Formula	Space group	Case	measured	Method	Remark	Result
TiErO₃Br	C2/m, no. 12	-	-	r²SCAN	4f levels left out	calculated energy gap 3.22 eV
Be₇CdAg₁₆Si₈Te₃₂	I4̄, no. 82	-	-	HSEsol	-	V/N 27.5 A^3/atom
ZnLi₂SiS₄	I4̄2m, no. 121	-	-	r2SCAN+rVV10	-	V/N 18.8 A^3/atom
FeAsS	P21/c	neutral As vacancy, As-rich	-	r²SCAN	-	E_f 2.52 eV
CeScSi-type TiTbGe	-	-	TiTbGe (P4/nmm): ordered moment = 9 μB (for Tb, 2 K, neutron powder diffraction)	r²SCAN	4f moments left out	maximum atomic magnetic moment μ_max 1.02 μB; magnetization 0.35 T; absolute DOS spin polarization at E_F 34 %; energy of the lowest non-ferromagnetic order relative to the ferromagnetic state 90 meV per magnetic atom
MgGeF₆	R3̄, no. 148	-	-	r2SCAN+rVV10	-	incompressibility 38 GPa
Cd₂GeSiP₄	I4̄, no. 82	-	-	r2SCAN+rVV10	-	calculated energy gap 1.61 eV
fergusonite YNbO4	C2/c	-	volume = 12.36 Å³/atom (diffraction)	r²SCAN	-	V/N 12.3 A^3/atom
Li2Sn2Se3	C2/m	-	-	HSE06	-	calculated energy gap 0.45 eV
AgNaTe	Pnma, no. 62	-	-	r2SCAN+rVV10	-	mass per unit volume 5.80 g/cm³; signed distance to the hull of all other phases (positive above) -31 meV/atom; cohesive energy 2.90 eV per atom
double perovskite Ba2ScTaO6	Fm-3m	(100) surface	-	HSE06, as a correction to r2SCAN+rVV10	from the mean of two faces 2.3 eV apart	HSE06 ionization potential 5.71 eV; depth of the HSE06 conduction band minimum below the vacuum level 1.01 eV
AlSrSiN₃	Pmc2₁, no. 26	-	-	r²SCAN	-	net spin moment 0.00 Bohr magnetons per atom
RhHoSr₃O₆	R3̄c, no. 167	-	-	r²SCAN	-	r2SCAN high-frequency relative permittivity 4.43
Cu2ZnSnSe2S2	Fmm2	interstitial N	-	r2SCAN, against HSE06's band edges	-	defect donor level below the conduction band edge 0.62 eV; deepest defect level measured from the nearest band edge 0.21 eV
CaNi2Cu3	Cmmm	-	-	r²SCAN	-	average formation energy E_f for a vacancy set 1.40 eV
Na2ZnBr4	Pnma	-	-	r2SCANh	-	calculated lowest direct bandgap 5.18 eV; mass per unit volume 3.44 g/cm³; signed distance to the hull of all other phases (positive above) -10 meV/atom
LaTlLiTe₄	P4/nmm, no. 129	-	-	r2SCAN+rVV10	-	E_f -1.03 eV per atom
SnNb	Pnma, no. 62	(111) facet	-	r²SCAN	-	surface formation energy 1.01 J/m2
Zn₃SeS₂	P3m1, no. 156	-	-	r2SCAN+rVV10	-	mass per unit volume 4.61 g/cm³; signed distance to the hull of all other phases (positive above) 11 meV/atom; cohesive energy 3.23 eV per atom
BeHg₄Se₅	I4̄, no. 82	(100) facet	-	r²SCAN	-	surface formation energy 0.20 J/m2
PtBaSi₃	I4mm, no. 107	-	-	r²SCAN	-	E_f -0.64 eV per atom
Ga₁₅Zn₈BO₃₂	R3̄m, no. 166	-	-	r2SCANh	-	calculated energy gap 4.18 eV
K2UOS3	Immm	-	-	r²SCAN	-	mass per unit volume 3.95 g/cm³; signed distance to the hull of all other phases (positive above) 47 meV/atom; cohesive energy 4.57 eV per atom
GaSm₃O₆	Cmc2₁, no. 36	-	-	r²SCAN	-	E_f -3.36 eV per atom
Mg32Si15Sb	Im-3m	-	-	r2SCANh	-	V/N 21.4 A^3/atom
Ti5NbC3	C2/m	(010) surface	-	the study of adsorption in HSE06 (starting from r2SCAN's structures)	-	HSE06 adsorption energy of H -1.28 eV; HSE06 adsorption energy of N -2.66 eV; ΔΔE_ads(H − N) from HSE06 hybrid DFT 1.377 eV
Ag₅YBa₂S₆	C2/m, no. 12	-	-	r²SCAN	-	incompressibility 57 GPa
Fe2Co13	C2/m	(111) surface	-	r²SCAN	-	surface formation energy 2.84 J/m2
Ba24Sr11InO36	Pm	-	-	r²SCAN	-	E_f -2.76 eV per atom
ZrP4O12	Pbcn	-	-	r²SCAN	-	V/N 12.9 A^3/atom
Cd₂AuK	Cmcm, no. 63	-	-	r²SCAN	-	E_f -0.25 eV per atom
ZnMg₂BN₃	P6₃/mmc, no. 194	-	-	r²SCAN	-	net spin moment 0.00 Bohr magnetons per atom